Q: What does DFT-PBE give for CuPt-ordered Ga₂AsSb (remark: doubtful)?
A: The DOS near EF (about ±0.2 eV) is 0.031 states/eV per atom.

Task: estimate the DFT-PBE result for cubic CsPbCl₃ (Pm-3m).
Answer: directional harmonic mean hole mass ⟨1/mh*⟩⁻¹ 0.224 m_0

Task: estimate the PBE+D3(BJ) result for In₆Te₂Se₃S (Cm).
Answer: conduction-band effective mass 0.08 m_0

Q: What does DFT-r2SCAN give for the Zn_Al defect (next to 4 As) in Al₅P₃As₂ (I-4m2) (on 1 of 25 sublattice sites)?
A: The cell parameter a is 3.921 Å, the cell length c is 27.89 Å, the average distance from the dopant site to its 4 nearest neighbors is 2.435 Å and the atomic volume change ΔΩ/Ω0 is -0.053 %.

Q: What does DFT-PBEsol give for a freestanding sheet of platinum sulfide (PtS₂) (P-3m1) (thickness of 2 layers) (remark: doubtful: it includes the strain energy of another functional's geometry)?
A: The cleavage energy is 0.10 J m⁻².

Task: estimate the revTPSS result for Si₃Ge₂Sn (P3m1) (remark: doubtful: the gap is so narrow that the bands may be inverted).
Answer: directional harmonic mean hole mass ⟨1/mh*⟩⁻¹ 0.137 m_0

Q: What does rSCAN give for the (11-20) face of Al₂NP (P3m1) (5.2 Å slab)?
A: The ionization potential is 5.62 eV.

Q: What does LAK give for TaPO₅ (P4/nmm)?
A: The volume is 12.0 Å³ per atom.
As measured, TaPO5 (P21/c) has a volume of 14.08 Å³/atom (diffraction).